Calculated properties

Cs2SrMg2S4 [No. 12] by DFT (PBEsol) => formation energy -1.6 eV per atom
Ru2Ge3 [No. 116], +3% biaxial strain in the (001) plane by DFT (r2SCAN) => volume 16 Å³ per atom; vs lab value: unstrained Ru2Ge3 (P-4c2): volume 14.76 Å³/atom (diffraction)
KBr3 [No. 166] by DFT (PBEsol) => formation energy -1.1 eV per atom
NaSrBi [F-43m] by PBEsol+D3 => lowest optical phonon at the zone centre (negative if imaginary) 112.8 cm⁻¹
TiMoSb [No. 107] by DFT (r2SCAN) => density 8.435 g/cm³, mean distance to the nearest neighbour 2.813 Å, lattice constant a 3.453 Å, lattice constant c 8.770 Å, mean distance from the Mo site to its 10 nearest neighbours 2.854 Å
double perovskite MgLa2GeO6, +2% uniaxial strain along [11-20] by DFT (PBEsol) => lowest optical phonon at the zone centre (negative if imaginary) 16.58 cm⁻¹, mean electronic relative permittivity 4.782, long-wavelength refractive index (mean over directions) 2.187
GaB3N3P [No. 160] by DFT-LDA => volume 8 Å³ per atom
Mg6Ga2N [No. 225] by WC => density of states within about 0.2 eV of the Fermi level 0.438 states/eV per atom
AgGa [R-3m] by hybrid DFT (HSE06) => volume 17 Å³ per atom; vs lab value: AgGa (Pm-3m): volume 15.94 Å³/atom (diffraction)
BaSrCrTaO6 [No. 216] by MACE-MPA-0 (machine-learned potential) (remark: not the ground state; without LO-TO splitting) => highest zone-center phonon 787 cm⁻¹
RuO4 [No. 15], at 1.5 GPa by HSE06+D3 => calculated band gap 3.7 eV
ordered Ba2Zn0.5Cd0.5 [No. 65] by rev-vdW-DF2 => bulk modulus 15 GPa
HfTiVN3 [No. 156] by hybrid DFT (HSE06) (remark: without LO-TO splitting) => highest zone-center phonon 587 cm⁻¹
SrPtGe3 [No. 107], on the lattice of SrNiGe3 by hybrid DFT (HSE06) => density of states within about 0.2 eV of the Fermi level 0.247 states/eV per atom
ZnPb5Se6 [No. 12] by hybrid DFT (HSE06) => calculated smallest direct gap 1.384 eV
ordered Ba0.5Ca0.5As [No. 187], +2% uniaxial strain along [1-100] by DFT-LDA => volume 30 Å³ per atom